Computed values

Task: estimate the vdW-DF3-opt2 result for Li₂ZnGe in F4̄3m.
Answer: mean atomic volume 14 Å³/atom
In the lab, it shows a volume of 14.28 Å³/atom (diffraction).

Q: What does r²SCANh give for claudetite (As2O3) in P21/c?
A: The mean atomic volume is 16 Å³/atom.
Experiment gives As2O3 (P21/c) a volume of 15.30 Å³/atom (diffraction).

Task: estimate the SCAN result for rhombohedral boron carbide in R3̄m.
Answer: calculated min. direct gap 1.94 eV
When it is measured, the band gap is 2.1 eV (rhombohedral, 298 K, listed as direct).

Task: estimate the vdW-DF2 result for titanium oxybromide in Pmmn.
Answer: mean atomic volume 20 Å³/atom
Experimentally, TiOBr (Pmmn) has a volume of 18.77 Å³/atom (diffraction).